Rh2O3(II)-type diindium trioxide / r2SCAN / energy per atom referenced to the Pnma structure: -185.8 meV/atom
MgZn5O6 (Cm), -1.2% uniaxial strain along [100] / MACE-MPA-0+D3(BJ) (machine-learned potential) / strain energy per atom: 0.617 meV/atom / longitudinal stress in uniaxial tension (+) or compression (−): -1.345 GPa
ordered W0.5Mo0.5S2 (#187) / optB88-vdW / calculated minimum vertical band gap: 1.571 eV; vs experimental value: W0.5Mo0.5S2 (alloy, P63/mmc): smallest direct gap = 1.86 eV (300 K, A exciton transition energy, exciton binding not added)
HfTa2N3 (#164) / TPSS / density of states within about 0.2 eV of the Fermi energy: 0.363 states/eV per atom
scandium orthoaluminate (#12), uniaxial [010] strain of -3% / MACE-MPA-0 (machine-learned potential) / volume: 10.4 Å^3/atom; vs experimental value: unstrained ScAlO3 (Pnma): volume = 9.30 Å³/atom (293 K, diffraction)
TiSi2O6 (#21), 2 GPa / rigid-ion Morse (force field) (remark: without LO-TO splitting) / highest phonon wavenumber at q = 0 (without LO–TO splitting): 1088 1/cm
MgSn2ZnO4 (#47) / PBE (remark: doubtful: it relaxed to a cell whose proportions differ from the given one's by over 8%) / density of states within about 0.2 eV of the Fermi energy: 0.274 states/eV per atom
TiMoS3Se (#156) / PBE+D3(BJ) / crystallographic density Dx: 4.802 g/cm^3 / ⟨dNN⟩: 2.428 Å / cell parameter a: 3.248 Å / cell parameter along the c axis: 12.07 Å / mean distance between the titanium site and the 6 closest atoms: 2.463 Å